Simulation summary

Experimentally, CdCl2 (R-3m) has a volume of 24.94 Å³/atom (diffraction). We ran DFT (PBEsol) on cadmium(II) chloride (space group P42/mnm) and found that its mean atomic volume is 24.7 Å3/atom.